Relaxed structures from a DFT study of Pt on Nb's site in Nb2O5 (C2/c)

They can include metastable forms and reference structures, such as a clean host or a free molecule. Learned potentials proposed many of the starting structures, and made any amorphous part.

A periodic cell (Nb47O120Pt, charge +3, atomic moments summing to 1.8 μB), relaxed in r2SCAN with forces of up to 0.11 eV/Å left:
168
Lattice="-12.7944 0 -0.0595 -3.5454 7.3394 -10.813 -3.5454 -7.3394 -10.813" pbc="T T T"
O -17.5 -0.292 -20.933
O -7.356 0.462 -20.24
O -10.232 -0.355 -19.637
O -12.764 0.285 -19.148
O -15.644 -0.27 -18.767
O -11.737 -2.085 -18.255
O -18.161 0.406 -18.347
Nb -9.94 -1.191 -17.577
Nb -6.401 -1.231 -17.556
O -8.157 -0.448 -17.579
Nb -16.278 1.28 -17.59
Nb -12.741 1.269 -17.614
O -14.527 2.027 -17.618
O -17.369 -2.071 -16.975
O -17.362 2.798 -16.987
O -10.967 0.359 -16.933
O -13.501 -0.264 -16.475
O -7.109 -2.736 -16.419
O -7.093 2.168 -16.437
O -16.328 0.279 -16.079
O -9.929 2.724 -16.062
O -9.932 -2.177 -16.045
O -12.461 -2.791 -15.559
O -6.053 -0.349 -15.556
O -12.45 2.09 -15.568
O -8.881 -4.441 -14.868
Nb -10.668 -3.708 -14.88
Nb -7.097 -3.727 -14.871
O -15.269 -1.987 -14.916
Nb -17.059 -1.27 -14.92
Nb -13.494 -1.24 -14.94
O -8.87 0.459 -14.883
Nb -10.648 1.198 -14.881
Nb -7.085 1.188 -14.897
O -15.271 2.892 -14.932
Nb -17.049 3.629 -14.929
Nb -13.486 3.621 -14.922
O -5.287 -2.811 -14.208
O -11.681 -0.352 -14.233
O -5.289 2.093 -14.219
O -11.701 4.551 -14.233
O -14.201 0.291 -13.765
O -14.238 5.175 -13.775
O -14.222 -4.633 -13.699
O -7.803 -2.174 -13.718
O -7.811 2.72 -13.726
O -17.05 -5.171 -13.392
O -10.661 -2.711 -13.35
O -17.049 -0.276 -13.392
O -10.66 2.191 -13.354
O -17.046 4.619 -13.397
O -13.18 -2.06 -12.889
O -13.184 2.824 -12.867
O -6.774 -4.537 -12.835
O -6.768 0.356 -12.85
O -6.776 5.245 -12.846
Nb -11.377 -6.094 -12.199
Nb -7.801 -6.076 -12.178
O -9.604 -5.357 -12.162
Nb -14.152 -3.552 -12.229
Nb -4.963 -3.635 -12.172
O -15.972 -2.927 -12.195
Nb -7.782 -1.181 -12.19
Nb -11.34 -1.136 -12.216
O -9.571 -0.434 -12.185
Nb -14.201 1.273 -12.227
Nb -4.97 1.273 -12.175
O -15.982 2.002 -12.224
Nb -11.39 3.733 -12.186
Nb -7.814 3.708 -12.194
O -9.598 4.445 -12.184
Nb -14.226 6.149 -12.25
Nb -4.977 6.152 -12.173
O -12.391 0.371 -11.556
O -12.473 -4.567 -11.523
O -5.994 -2.102 -11.511
O -6.005 2.806 -11.516
O -12.427 5.285 -11.505
O -14.909 -0.285 -11.065
O -14.956 -5.255 -10.955
O -8.519 -2.715 -11.024
O -8.524 2.183 -11.017
O -14.919 4.663 -11.027
O -8.527 7.073 -11.013
O -11.396 -2.169 -10.686
O -11.376 2.739 -10.661
O -11.458 -7.062 -10.636
O -4.898 -4.656 -10.646
O -4.965 0.278 -10.643
O -4.966 5.172 -10.635
O -13.925 -2.851 -10.177
O -13.892 2.09 -10.179
O -7.443 -5.238 -10.139
O -7.482 -0.349 -10.149
O -7.48 4.542 -10.148
Nb -5.63 -6.164 -9.479
O -10.296 -4.439 -9.509
Nb -12.057 -3.671 -9.527
Nb -8.501 -3.707 -9.495
O -3.902 -1.987 -9.462
Nb -14.917 -1.253 -9.524
Nb -5.678 -1.247 -9.471
O -10.303 0.457 -9.503
Nb -12.087 1.185 -9.499
Nb -8.521 1.188 -9.487
O -3.898 2.902 -9.469
Nb -14.908 3.62 -9.521
Nb -5.681 3.628 -9.473
O -10.278 5.341 -9.464
Nb -12.04 6.042 -9.471
Nb -8.482 6.084 -9.482
Pt -14.841 -6.118 -9.326
O -13.111 -5.275 -8.857
O -13.109 -0.366 -8.861
O -6.709 -2.793 -8.82
O -6.717 2.098 -8.813
O -13.115 4.541 -8.848
O -2.838 -4.614 -8.336
O -9.229 -2.18 -8.326
O -2.838 0.281 -8.304
O -9.237 2.718 -8.315
O -2.843 5.178 -8.298
O -5.655 -5.155 -7.959
O -12.084 -2.728 -7.975
O -12.087 2.174 -7.968
O -5.679 -0.262 -7.936
O -5.677 4.623 -7.941
O -8.172 -4.532 -7.456
O -14.599 -2.087 -7.479
O -14.606 2.818 -7.48
O -8.199 0.357 -7.448
Nb -6.391 -3.618 -6.775
O -4.599 -2.896 -6.779
Nb -12.799 -1.169 -6.806
Nb -9.232 -1.181 -6.795
O -11.011 -0.452 -6.808
Nb -6.401 1.27 -6.766
Nb -2.832 1.271 -6.771
O -4.617 1.998 -6.764
Nb -12.799 3.708 -6.796
Nb -9.235 3.715 -6.786
O -11.017 4.448 -6.802
Nb -2.821 -3.608 -6.747
O -13.825 0.366 -6.158
O -7.421 -2.086 -6.114
O -7.434 2.805 -6.107
O -9.942 -2.722 -5.635
O -3.554 -0.271 -5.601
O -9.958 2.191 -5.611
O -12.795 -2.171 -5.283
O -12.799 2.73 -5.264
O -6.398 0.279 -5.232
O -2.522 -2.815 -4.758
O -8.919 -0.348 -4.748
O -2.524 2.087 -4.718
O -5.333 -1.988 -4.072
Nb -7.116 -1.26 -4.075
Nb -3.546 -1.26 -4.074
O -11.732 0.449 -4.107
Nb -13.514 1.177 -4.11
Nb -9.954 1.184 -4.089
O -1.75 -0.363 -3.402
O -8.152 2.094 -3.394
O -4.265 0.274 -2.895
O -7.118 -0.276 -2.525
O -9.649 0.357 -2.043
O -12.453 -0.43 -1.402
O -2.456 0.356 -0.693

A periodic cell (Nb47O120Pt, charge -3), relaxed in r2SCAN:
168
Lattice="-12.7944 0 -0.0595 -3.5454 7.3394 -10.813 -3.5454 -7.3394 -10.813" pbc="T T T"
O -17.407 -0.432 -21.03
O -7.722 0.163 -20.352
O -10.354 -0.377 -19.585
O -12.846 0.264 -19.098
O -15.622 -0.29 -18.727
O -18.133 0.363 -18.288
O -11.774 -2.103 -18.245
Nb -9.959 -1.171 -17.621
Nb -6.378 -1.16 -17.605
O -8.176 -0.464 -17.575
Nb -12.738 1.235 -17.559
Nb -16.273 1.303 -17.602
O -14.507 1.998 -17.446
O -17.38 -2.092 -16.974
O -10.962 0.364 -16.912
O -17.354 2.809 -16.945
O -7.097 -2.724 -16.432
O -13.464 -0.304 -16.379
O -7.09 2.15 -16.419
O -9.972 -2.186 -16.084
O -16.368 0.26 -16.069
O -9.936 2.72 -16.016
O -12.475 -2.85 -15.558
O -6.088 -0.374 -15.539
O -12.448 2.094 -15.51
O -8.863 -4.448 -14.907
Nb -10.645 -3.717 -14.899
Nb -7.082 -3.695 -14.894
O -15.29 -2.016 -14.924
Nb -17.053 -1.254 -14.934
Nb -13.489 -1.332 -14.854
O -8.877 0.458 -14.882
Nb -7.096 1.171 -14.879
O -15.291 2.901 -14.871
Nb -17.076 3.639 -14.908
Nb -13.511 3.644 -14.866
Nb -10.675 1.192 -14.848
O -11.689 -0.362 -14.251
O -5.294 -2.812 -14.22
O -5.293 2.08 -14.207
O -11.667 4.506 -14.219
O -14.167 -4.619 -13.772
O -7.818 -2.178 -13.725
O -14.226 0.255 -13.722
O -7.812 2.729 -13.715
O -14.168 5.155 -13.693
O -17.055 -5.171 -13.4
O -10.628 -2.746 -13.364
O -17.061 -0.291 -13.381
O -17.081 4.615 -13.367
O -10.645 2.151 -13.301
O -13.161 -2.102 -12.857
O -6.788 -4.539 -12.849
O -6.793 0.354 -12.835
O -13.175 2.788 -12.837
O -6.793 5.255 -12.831
Nb -11.381 -6.083 -12.194
Nb -7.829 -6.06 -12.203
O -9.609 -5.335 -12.234
Nb -4.981 -3.61 -12.168
O -16.002 -2.893 -12.214
Nb -11.469 -1.236 -12.202
Nb -7.876 -1.183 -12.185
O -9.621 -0.469 -12.249
Nb -14.214 1.25 -12.2
Nb -5 1.243 -12.168
O -16.004 1.972 -12.209
Nb -11.386 3.716 -12.167
Nb -7.81 3.711 -12.176
O -9.593 4.434 -12.177
Nb -14.22 6.209 -12.153
Nb -14.297 -3.845 -12.075
Nb -4.992 6.171 -12.145
O -12.349 -4.523 -11.507
O -5.993 -2.082 -11.51
O -12.405 0.367 -11.525
O -6.02 2.789 -11.515
O -12.397 5.242 -11.539
O -14.917 -5.262 -11.094
O -14.948 4.595 -11.057
O -8.51 -2.705 -11.015
O -14.913 -0.287 -11.024
O -8.535 2.153 -11.024
O -8.555 7.065 -11.028
O -11.349 -7.052 -10.653
O -4.993 5.116 -10.659
O -4.972 -4.628 -10.647
O -11.285 -2.1 -10.629
O -4.972 0.275 -10.626
O -11.371 2.73 -10.628
O -7.565 -5.255 -10.201
O -13.884 -2.834 -10.16
O -13.899 2.078 -10.157
O -7.498 -0.365 -10.147
O -7.514 4.525 -10.137
Nb -5.651 -6.201 -9.515
O -10.256 -4.423 -9.5
Nb -12.054 -3.685 -9.494
Nb -8.492 -3.737 -9.484
O -3.902 -2.001 -9.459
Nb -14.905 -1.291 -9.494
Nb -5.695 -1.285 -9.48
O -10.302 0.447 -9.479
Nb -12.087 1.174 -9.499
Nb -8.519 1.171 -9.485
O -3.919 2.889 -9.457
Nb -14.926 3.621 -9.52
Nb -5.706 3.619 -9.473
O -10.331 5.365 -9.499
Nb -12.138 6.109 -9.482
Nb -8.546 6.089 -9.487
Pt -14.824 -6.201 -9.363
O -6.697 -2.813 -8.813
O -13.118 -0.353 -8.84
O -6.72 2.072 -8.824
O -13.119 4.515 -8.836
O -12.782 -5.181 -8.664
O -2.797 -4.636 -8.332
O -9.232 -2.162 -8.312
O -2.849 0.267 -8.299
O -9.24 2.724 -8.342
O -2.844 5.154 -8.3
O -12.053 -2.646 -7.956
O -5.688 -0.283 -7.952
O -12.089 2.154 -7.956
O -5.658 -5.19 -7.894
O -5.687 4.604 -7.941
O -14.594 -2.087 -7.481
O -14.612 2.797 -7.47
O -8.21 -4.552 -7.445
O -8.201 0.358 -7.445
Nb -6.341 -3.716 -6.794
Nb -2.805 -3.672 -6.802
O -4.593 -2.911 -6.764
Nb -12.756 -1.192 -6.795
Nb -9.182 -1.212 -6.771
Nb -6.398 1.248 -6.773
Nb -2.823 1.247 -6.761
O -4.614 1.977 -6.771
Nb -12.809 3.711 -6.811
Nb -9.234 3.695 -6.795
O -11.019 4.424 -6.793
O -10.987 -0.456 -6.75
O -13.83 0.358 -6.152
O -7.424 -2.113 -6.118
O -7.427 2.788 -6.138
O -9.95 2.137 -5.663
O -9.96 -2.727 -5.597
O -3.559 -0.289 -5.603
O -12.805 2.719 -5.276
O -12.793 -2.164 -5.242
O -6.383 0.262 -5.243
O -2.526 -2.816 -4.715
O -8.906 -0.36 -4.718
O -2.527 2.08 -4.72
O -5.335 -2.003 -4.069
Nb -7.136 -1.286 -4.081
Nb -3.557 -1.279 -4.071
O -11.734 0.454 -4.102
Nb -13.523 1.17 -4.112
Nb -9.954 1.212 -4.088
O -1.751 -0.37 -3.389
O -8.118 2.069 -3.439
O -4.275 0.266 -2.916
O -7.114 -0.3 -2.542
O -9.631 0.367 -2.047
O -12.463 -0.453 -1.457
O -2.511 0.355 -0.725

A periodic cell (Nb47O120Pt, charge -2, atomic moments summing to 1 μB), relaxed in r2SCAN:
168
Lattice="-12.7944 0 -0.0595 -3.5454 7.3394 -10.813 -3.5454 -7.3394 -10.813" pbc="T T T"
O -7.439 0.464 -20.308
O -10.256 -0.377 -19.622
O -12.796 0.264 -19.106
O -15.667 -0.279 -18.76
O -11.763 -2.096 -18.259
O -18.2 0.402 -18.272
Nb -9.969 -1.175 -17.606
Nb -6.399 -1.193 -17.588
O -8.181 -0.46 -17.592
Nb -16.344 1.271 -17.609
Nb -12.782 1.25 -17.568
O -14.572 1.992 -17.581
O -17.382 -2.079 -16.98
O -17.382 2.815 -16.959
O -10.982 0.355 -16.926
O -7.108 -2.73 -16.422
O -13.494 -0.29 -16.389
O -7.114 2.166 -16.409
O -9.961 -2.179 -16.072
O -16.364 0.279 -16.077
O -9.949 2.704 -16.037
O -12.476 -2.836 -15.567
O -6.087 -0.363 -15.544
O -12.473 2.085 -15.533
O -8.879 -4.457 -14.908
Nb -10.665 -3.721 -14.902
Nb -7.104 -3.717 -14.88
O -15.304 -2.008 -14.936
Nb -17.079 -1.268 -14.928
Nb -13.506 -1.319 -14.866
O -8.892 0.448 -14.887
Nb -10.691 1.173 -14.872
Nb -7.114 1.176 -14.879
O -15.29 2.891 -14.898
Nb -17.074 3.624 -14.908
Nb -13.514 3.652 -14.869
O -5.305 -2.809 -14.221
O -11.703 -0.378 -14.237
O -5.3 2.074 -14.208
O -11.665 4.501 -14.232
O -14.189 -4.627 -13.777
O -7.831 -2.182 -13.723
O -14.234 0.246 -13.724
O -7.812 2.728 -13.714
O -14.172 5.144 -13.701
O -17.055 -5.163 -13.391
O -10.646 -2.759 -13.36
O -17.074 -0.29 -13.389
O -17.065 4.599 -13.365
O -10.647 2.139 -13.331
O -13.181 -2.123 -12.858
O -6.789 -4.531 -12.847
O -6.811 0.352 -12.833
O -13.174 2.773 -12.846
O -6.789 5.261 -12.819
Nb -11.369 -6.079 -12.196
Nb -7.805 -6.064 -12.166
O -9.584 -5.341 -12.203
Nb -4.987 -3.606 -12.163
O -16.01 -2.878 -12.235
Nb -11.477 -1.251 -12.2
Nb -7.871 -1.187 -12.188
O -9.644 -0.502 -12.22
Nb -14.216 1.246 -12.201
Nb -5.003 1.249 -12.168
O -16.006 1.967 -12.211
Nb -11.375 3.692 -12.178
Nb -7.807 3.713 -12.176
O -9.588 4.427 -12.179
Nb -14.205 6.203 -12.156
Nb -4.981 6.156 -12.158
Nb -14.3 -3.817 -12.105
O -12.375 5.219 -11.566
O -12.362 -4.538 -11.532
O -6.024 -2.08 -11.514
O -12.413 0.343 -11.525
O -6.008 2.803 -11.514
O -14.931 -5.216 -11.081
O -14.936 4.576 -11.066
O -8.537 -2.732 -11.011
O -14.926 -0.288 -11.026
O -8.53 2.154 -11.026
O -8.525 7.068 -11.017
O -11.338 -7.058 -10.662
O -4.989 -4.602 -10.638
O -11.366 -2.172 -10.626
O -4.994 0.274 -10.631
O -11.37 2.707 -10.637
O -4.974 5.168 -10.622
O -7.509 -5.254 -10.151
O -13.901 -2.827 -10.16
O -13.9 2.066 -10.159
O -13.835 6.87 -10.241
O -7.517 -0.371 -10.147
O -7.503 4.524 -10.136
Nb -5.607 -6.199 -9.483
O -10.303 -4.455 -9.473
Nb -12.082 -3.716 -9.495
Nb -8.511 -3.744 -9.485
O -3.924 -1.984 -9.469
Nb -14.919 -1.292 -9.5
Nb -5.714 -1.284 -9.48
O -10.305 0.441 -9.482
Nb -12.09 1.164 -9.493
Nb -8.524 1.173 -9.488
O -3.918 2.898 -9.458
Nb -14.919 3.613 -9.527
Nb -5.704 3.626 -9.467
O -10.312 5.367 -9.516
Nb -12.152 6.097 -9.509
Nb -8.545 6.076 -9.483
Pt -14.858 -6.117 -9.327
O -13.089 -5.257 -8.836
O -6.729 -2.816 -8.814
O -13.113 -0.375 -8.842
O -6.723 2.075 -8.825
O -13.118 4.503 -8.843
O -2.948 -4.461 -8.331
O -9.246 -2.177 -8.318
O -2.846 0.277 -8.297
O -9.247 2.726 -8.342
O -2.844 5.178 -8.314
O -5.701 -0.285 -7.95
O -12.096 2.148 -7.954
O -5.693 -5.169 -7.936
O -12.094 -2.739 -7.946
O -5.688 4.594 -7.926
O -14.606 -2.054 -7.461
O -14.62 2.805 -7.465
O -8.237 -4.548 -7.432
O -8.215 0.355 -7.447
Nb -6.389 -3.674 -6.778
Nb -2.844 -3.621 -6.755
Nb -12.802 -1.193 -6.791
Nb -9.22 -1.206 -6.783
O -11.015 -0.474 -6.791
Nb -6.411 1.248 -6.777
Nb -2.838 1.254 -6.76
O -4.625 1.979 -6.773
Nb -12.813 3.71 -6.813
Nb -9.24 3.697 -6.798
O -11.024 4.429 -6.804
O -4.647 -2.883 -6.722
O -7.438 -2.107 -6.121
O -13.827 0.361 -6.146
O -7.433 2.795 -6.14
O -9.951 2.144 -5.661
O -9.964 -2.729 -5.61
O -3.557 -0.277 -5.594
O -12.81 2.728 -5.273
O -12.799 -2.171 -5.249
O -6.396 0.264 -5.247
O -2.526 -2.794 -4.67
O -8.919 -0.365 -4.734
O -2.532 2.082 -4.713
O -5.338 -1.991 -4.056
Nb -7.138 -1.282 -4.078
Nb -3.562 -1.26 -4.053
O -11.737 0.45 -4.11
Nb -13.521 1.179 -4.104
Nb -9.957 1.2 -4.093
O -1.744 -0.36 -3.383
O -8.125 2.068 -3.445
O -4.26 0.279 -2.889
O -7.107 -0.293 -2.546
O -9.623 0.361 -2.059
O -12.451 -0.46 -1.439
O -2.452 0.364 -0.69

A periodic cell (Nb47O120Pt, atomic moments summing to 0.9 μB), relaxed in r2SCAN with forces of up to 0.11 eV/Å left:
168
Lattice="-12.7944 0 -0.0595 -3.5454 7.3394 -10.813 -3.5454 -7.3394 -10.813" pbc="T T T"
O -17.447 -0.361 -20.983
O -7.387 0.472 -20.297
O -10.242 -0.375 -19.633
O -12.773 0.29 -19.131
O -15.645 -0.269 -18.756
O -11.757 -2.082 -18.255
O -18.158 0.399 -18.323
Nb -9.956 -1.177 -17.595
Nb -6.391 -1.195 -17.585
O -8.165 -0.453 -17.588
Nb -16.304 1.285 -17.592
Nb -12.751 1.271 -17.598
O -14.542 2.019 -17.6
O -17.372 -2.069 -16.978
O -17.364 2.81 -16.972
O -10.974 0.365 -16.926
O -7.098 -2.723 -16.42
O -13.499 -0.272 -16.438
O -7.097 2.168 -16.424
O -9.947 -2.167 -16.061
O -16.341 0.285 -16.076
O -9.938 2.722 -16.05
O -12.467 -2.806 -15.56
O -6.066 -0.352 -15.551
O -12.465 2.098 -15.546
O -8.876 -4.435 -14.891
Nb -10.664 -3.71 -14.893
Nb -7.091 -3.715 -14.882
O -15.28 -1.989 -14.915
Nb -17.067 -1.268 -14.922
Nb -13.493 -1.266 -14.911
O -8.881 0.463 -14.881
Nb -10.669 1.196 -14.875
Nb -7.095 1.185 -14.889
O -15.277 2.904 -14.91
Nb -17.061 3.629 -14.922
Nb -13.495 3.65 -14.888
O -5.287 -2.808 -14.215
O -11.69 -0.361 -14.23
O -5.291 2.086 -14.215
O -11.681 4.534 -14.227
O -14.203 -4.63 -13.725
O -7.808 -2.168 -13.724
O -14.208 0.275 -13.744
O -7.811 2.727 -13.719
O -14.197 5.175 -13.708
O -17.054 -5.171 -13.393
O -10.658 -2.722 -13.358
O -17.056 -0.282 -13.388
O -17.062 4.609 -13.388
O -10.659 2.175 -13.341
O -13.185 -2.098 -12.856
O -13.177 2.809 -12.851
O -6.777 -4.529 -12.842
O -6.78 0.359 -12.842
O -6.785 5.251 -12.84
Nb -11.363 -6.093 -12.197
Nb -7.799 -6.071 -12.172
O -9.585 -5.343 -12.194
Nb -14.181 -3.639 -12.188
Nb -4.982 -3.638 -12.158
O -15.973 -2.942 -12.184
Nb -11.373 -1.173 -12.206
Nb -7.8 -1.185 -12.187
O -9.589 -0.456 -12.19
Nb -14.202 1.265 -12.212
Nb -4.982 1.266 -12.168
O -15.988 1.988 -12.219
Nb -11.387 3.732 -12.176
Nb -7.809 3.711 -12.183
O -9.594 4.439 -12.181
Nb -14.227 6.199 -12.178
Nb -4.989 6.152 -12.165
O -12.42 -4.559 -11.523
O -5.993 -2.085 -11.516
O -12.394 0.361 -11.543
O -6.003 2.807 -11.515
O -12.411 5.266 -11.52
O -14.913 -0.285 -11.053
O -14.939 -5.274 -11.04
O -8.514 -2.726 -11.028
O -8.524 2.164 -11.024
O -14.932 4.614 -11.048
O -8.52 7.065 -11.022
O -11.347 -7.052 -10.657
O -11.372 -2.171 -10.668
O -11.372 2.73 -10.652
O -4.95 -4.621 -10.63
O -4.97 0.281 -10.634
O -4.974 5.171 -10.629
O -13.895 -2.824 -10.156
O -13.892 2.078 -10.169
O -7.468 -5.252 -10.147
O -7.491 -0.362 -10.144
O -7.501 4.53 -10.139
Nb -5.592 -6.205 -9.472
O -10.286 -4.436 -9.498
Nb -12.059 -3.693 -9.507
Nb -8.486 -3.731 -9.502
O -3.901 -1.988 -9.461
Nb -14.91 -1.268 -9.517
Nb -5.688 -1.263 -9.469
O -10.301 0.453 -9.495
Nb -12.084 1.181 -9.495
Nb -8.514 1.179 -9.489
O -3.908 2.904 -9.462
Nb -14.912 3.62 -9.525
Nb -5.695 3.629 -9.467
O -10.319 5.388 -9.49
Nb -12.133 6.105 -9.492
Nb -8.524 6.079 -9.487
Pt -14.817 -6.105 -9.34
O -13.064 -5.268 -8.856
O -6.704 -2.806 -8.821
O -13.105 -0.364 -8.85
O -6.715 2.083 -8.819
O -13.118 4.528 -8.842
O -2.831 -4.599 -8.325
O -9.225 -2.175 -8.329
O -2.834 0.279 -8.299
O -9.238 2.725 -8.328
O -2.851 5.171 -8.3
O -12.073 -2.727 -7.959
O -12.084 2.167 -7.961
O -5.668 -5.171 -7.944
O -5.681 -0.275 -7.936
O -5.686 4.606 -7.929
O -14.597 -2.079 -7.472
O -14.609 2.811 -7.473
O -8.199 -4.529 -7.444
O -8.203 0.361 -7.446
Nb -6.386 -3.652 -6.785
Nb -2.827 -3.62 -6.765
O -4.607 -2.898 -6.774
Nb -12.791 -1.178 -6.801
Nb -9.215 -1.195 -6.799
O -11.005 -0.462 -6.8
Nb -6.405 1.265 -6.773
Nb -2.831 1.267 -6.767
O -4.617 1.99 -6.768
Nb -12.802 3.717 -6.808
Nb -9.232 3.711 -6.795
O -11.017 4.439 -6.796
O -13.822 0.363 -6.155
O -7.417 -2.096 -6.123
O -7.428 2.81 -6.123
O -9.948 -2.717 -5.615
O -3.554 -0.276 -5.601
O -9.949 2.173 -5.626
O -12.793 -2.166 -5.267
O -12.805 2.73 -5.274
O -6.395 0.279 -5.24
O -2.525 -2.811 -4.743
O -8.914 -0.359 -4.746
O -2.525 2.084 -4.72
O -5.329 -1.99 -4.073
Nb -7.118 -1.272 -4.084
Nb -3.546 -1.26 -4.07
O -11.727 0.457 -4.11
Nb -13.513 1.179 -4.11
Nb -9.94 1.181 -4.095
O -1.744 -0.364 -3.403
O -8.136 2.089 -3.429
O -4.256 0.276 -2.895
O -7.107 -0.283 -2.546
O -9.632 0.369 -2.05
O -12.465 -0.449 -1.442
O -2.448 0.363 -0.695

A periodic cell (Nb47O120Pt, charge +2, atomic moments summing to 2.6 μB), relaxed in r2SCAN with forces of up to 0.12 eV/Å left:
168
Lattice="-12.7944 0 -0.0595 -3.5454 7.3394 -10.813 -3.5454 -7.3394 -10.813" pbc="T T T"
O -17.5 -0.294 -20.934
O -7.357 0.458 -20.238
O -10.227 -0.364 -19.638
O -12.76 0.29 -19.152
O -15.644 -0.271 -18.77
O -18.161 0.404 -18.345
O -11.742 -2.079 -18.25
Nb -9.945 -1.194 -17.575
Nb -6.401 -1.234 -17.552
O -8.158 -0.454 -17.578
Nb -16.277 1.277 -17.59
Nb -12.735 1.269 -17.617
O -14.526 2.023 -17.618
O -17.367 -2.073 -16.974
O -17.36 2.797 -16.99
O -10.964 0.363 -16.935
O -13.499 -0.268 -16.477
O -7.108 -2.74 -16.417
O -7.091 2.162 -16.437
O -16.326 0.278 -16.078
O -9.933 2.73 -16.059
O -9.935 -2.169 -16.038
O -12.464 -2.794 -15.555
O -6.054 -0.352 -15.553
O -12.454 2.087 -15.566
O -8.882 -4.438 -14.866
Nb -10.671 -3.71 -14.882
Nb -7.096 -3.728 -14.865
O -15.268 -1.985 -14.915
Nb -17.06 -1.272 -14.916
Nb -13.491 -1.24 -14.942
O -8.871 0.462 -14.883
Nb -10.651 1.198 -14.883
Nb -7.085 1.187 -14.893
O -15.271 2.895 -14.933
Nb -17.051 3.627 -14.927
Nb -13.483 3.621 -14.925
O -5.283 -2.814 -14.208
O -11.679 -0.356 -14.234
O -5.285 2.09 -14.221
O -11.699 4.547 -14.233
O -14.201 0.292 -13.766
O -14.237 5.173 -13.771
O -14.222 -4.632 -13.699
O -7.799 -2.169 -13.719
O -7.808 2.726 -13.729
O -17.05 -5.175 -13.389
O -17.048 -0.279 -13.389
O -10.663 2.185 -13.352
O -17.047 4.615 -13.396
O -10.666 -2.716 -13.349
O -13.184 -2.059 -12.887
O -13.185 2.823 -12.866
O -6.776 -4.534 -12.832
O -6.771 0.359 -12.848
O -6.78 5.248 -12.844
Nb -11.377 -6.097 -12.201
Nb -7.798 -6.078 -12.175
O -9.605 -5.362 -12.161
Nb -14.152 -3.554 -12.227
Nb -4.967 -3.637 -12.165
O -15.972 -2.931 -12.192
Nb -7.778 -1.18 -12.187
Nb -11.34 -1.138 -12.218
O -9.571 -0.439 -12.184
Nb -14.201 1.272 -12.229
Nb -4.975 1.272 -12.168
O -15.982 1.998 -12.224
Nb -11.39 3.732 -12.188
Nb -7.809 3.706 -12.192
O -9.598 4.439 -12.183
Nb -14.229 6.148 -12.247
Nb -4.984 6.149 -12.168
O -12.389 0.371 -11.556
O -12.473 -4.568 -11.521
O -5.991 -2.1 -11.513
O -6 2.809 -11.518
O -12.425 5.285 -11.504
O -14.908 -0.286 -11.065
O -14.959 -5.259 -10.954
O -8.517 -2.725 -11.03
O -8.52 2.171 -11.022
O -14.919 4.666 -11.022
O -8.524 7.063 -11.016
O -11.399 -2.169 -10.687
O -11.378 2.738 -10.662
O -11.457 -7.061 -10.635
O -4.898 -4.653 -10.638
O -4.966 0.281 -10.638
O -4.968 5.174 -10.63
O -13.926 -2.853 -10.175
O -13.893 2.089 -10.18
O -7.446 -5.246 -10.135
O -7.487 -0.36 -10.144
O -7.485 4.533 -10.143
Nb -5.636 -6.168 -9.474
O -10.295 -4.435 -9.508
Nb -12.057 -3.675 -9.528
Nb -8.493 -3.709 -9.497
O -3.902 -1.985 -9.463
Nb -14.919 -1.256 -9.523
Nb -5.687 -1.249 -9.464
O -10.301 0.459 -9.5
Nb -12.082 1.182 -9.501
Nb -8.51 1.185 -9.49
O -3.898 2.903 -9.469
Nb -14.91 3.615 -9.519
Nb -5.689 3.624 -9.467
O -10.278 5.343 -9.461
Nb -12.04 6.04 -9.473
Nb -8.475 6.079 -9.482
Pt -14.844 -6.122 -9.326
O -13.113 -5.277 -8.858
O -13.108 -0.367 -8.862
O -6.704 -2.804 -8.821
O -6.711 2.087 -8.815
O -13.113 4.538 -8.846
O -2.84 -4.617 -8.335
O -9.226 -2.174 -8.33
O -2.837 0.28 -8.303
O -9.234 2.724 -8.32
O -2.842 5.175 -8.293
O -5.659 -5.166 -7.951
O -12.083 -2.73 -7.976
O -12.088 2.172 -7.969
O -5.681 -0.275 -7.926
O -5.681 4.612 -7.933
O -8.177 -4.527 -7.452
O -14.6 -2.089 -7.48
O -14.607 2.817 -7.481
O -8.204 0.362 -7.443
Nb -6.396 -3.617 -6.775
O -4.599 -2.901 -6.781
Nb -12.798 -1.169 -6.807
Nb -9.225 -1.181 -6.8
O -11.011 -0.457 -6.807
Nb -6.407 1.268 -6.765
Nb -2.834 1.27 -6.768
O -4.618 1.992 -6.764
Nb -12.796 3.707 -6.797
Nb -9.226 3.713 -6.79
O -11.015 4.441 -6.799
Nb -2.822 -3.611 -6.745
O -13.824 0.364 -6.158
O -7.418 -2.081 -6.115
O -7.43 2.81 -6.107
O -9.94 -2.725 -5.636
O -3.553 -0.276 -5.601
O -9.957 2.186 -5.612
O -12.795 -2.172 -5.285
O -12.8 2.727 -5.265
O -6.402 0.286 -5.227
O -2.525 -2.818 -4.759
O -8.923 -0.352 -4.744
O -2.526 2.083 -4.717
O -5.335 -1.985 -4.072
Nb -7.119 -1.261 -4.077
Nb -3.546 -1.262 -4.071
O -11.731 0.45 -4.106
Nb -13.515 1.175 -4.107
Nb -9.951 1.183 -4.091
O -1.748 -0.367 -3.405
O -8.15 2.09 -3.394
O -4.264 0.279 -2.897
O -7.122 -0.282 -2.523
O -9.652 0.356 -2.04
O -12.455 -0.433 -1.405
O -2.453 0.359 -0.693
